1. PtGe$_{15}$Te$_{8}$Se$_{8}$ (space group P1): r²SCANh atomic volume 26 Å³/atom
2. defect chalcopyrite Hg2SnSe4 (space group I-4): hybrid DFT (HSE06) atomic volume 29 Å³/atom [lab value: volume = 27.55 Å³/atom (diffraction)]
3. ordered PbZr$_{0.5}$Ti$_{0.5}$O$_{3}$ (space group I4mm): r²SCANh atomic volume 13 Å³/atom
4. Na$_{8}$Si$_{7}$O$_{18}$ (space group R$\bar{3}$m): DFT (r2SCAN) atomic volume 11 Å³/atom